Calculated properties

1. NaNiO2 (P2_1/c): HSEsol largest spin moment on one atom 0.875 μB [experimental value: NaNiO2 (monoclinic Jahn-Teller distorted layered structure, C2/m): ordered moment = 1 μB (powder, for Ni, neutron diffraction)]
2. EuFCl (P4/nmm), (100) surface, 8.0 Å film: hybrid DFT (HSE06) largest spin moment on one atom 6.730 μB
3. RaCuB2O5 (C2): r2SCAN+rVV10 largest spin moment on one atom 0.679 μB
4. CuMnGaS3 (P1): N12 largest spin moment on one atom 4.101 μB
5. CrTi2ZrN4 (11-20) (R3m), 7.6 Å film: DFT (PBEsol) (remark: doubtful: the result may have an error that comes from the set-up or the analysis) largest spin moment on one atom 1.889 μB
6. MnPd2Ga, (100) surface slab, about 8 Å thick ({110} on the underlying tetragonal axes): DFT (PBEsol) largest spin moment on one atom 4.200 μB
7. NiCr2TiO6 (R3): DFT (r2SCAN) largest spin moment on one atom 2.590 μB
8. monoclinic ZnMoO4, As_Zn, 1 in 4: DFT (PBEsol) (remark: doubtful: differences from other cells or methods may come from unequal k-meshes, smearings or other settings) largest spin moment on one atom 0.224 μB
9. SrCuO6I (11-20) (P312), 10.3 Å film: DFT (r2SCAN) largest spin moment on one atom 0.818 μB
10. Zn2SiO4 (R-3), Sb_Zn (site 2 of 2), 1 in 12: DFT-LDA (remark: doubtful: differences from other cells or methods may come from unequal k-meshes, smearings or other settings) largest spin moment on one atom 0.259 μB
11. paramontroseite VO2 (Pnma), Hf_V, 1 in 8: hybrid DFT (HSE06) (remark: doubtful: the cells may differ in a second way, such as a distortion that only some of them made, so their differences needn't come from the stated change) largest spin moment on one atom 1.429 μB
12. Pu4S3OF4 (I-42m): DFT (r2SCAN) largest spin moment on one atom 5.022 μB
13. PuCl3 (P6_3/m): LDA+U largest spin moment on one atom 4.780 μB
14. FeBi2O6 (P42/mnm): HISS largest spin moment on one atom 2.152 μB
15. HoAu2 (I4/mmm): DFT (PBEsol) largest spin moment on one atom 3.659 μB [experimental value: ordered moment = 6.4 μB (for Ho, neutron powder diffraction)]
16. NiAlS2 (I-42d): HSEsol largest spin moment on one atom 0.921 μB
17. Ba3MnNb2O9 (P-3m1): vdW-DF2 largest spin moment on one atom 4.371 μB [experimental value: ordered moment = 4.91 μB (for Mn, 1.5 K, neutron powder diffraction)]
18. GdAlO3 perovskite (Pnma), (100) surface, 8.0 Å film: DFT (PBEsol) largest spin moment on one atom 6.863 μB
19. α-NiMoO4 (C2/m): r2SCAN+rVV10 largest spin moment on one atom 1.654 μB [experimental value: ordered moment = 1.62 μB (for Ni, 1.5 K, neutron powder diffraction)]
20. Ir2HgO6 (P-31m): hybrid DFT (HSE06) largest spin moment on one atom 1.038 μB
21. Ba2TbNbO6 (I4/m): DFT (r2SCAN) largest spin moment on one atom 5.866 μB
22. antifluorite Li6CoO4, Mn_Li (site 2 of 2), 8.33% Mn: hybrid DFT (HSE06) (remark: doubtful) largest spin moment on one atom 3.958 μB
23. La3IrO7 (Cmcm): HISS largest spin moment on one atom 1.124 μB
24. trirutile-type NiTa2O6: PBE0 largest spin moment on one atom 1.760 μB [experimental value: ordered moment = 1.93 μB (for Ni, at 2 K, by neutron diffraction, on a powder)]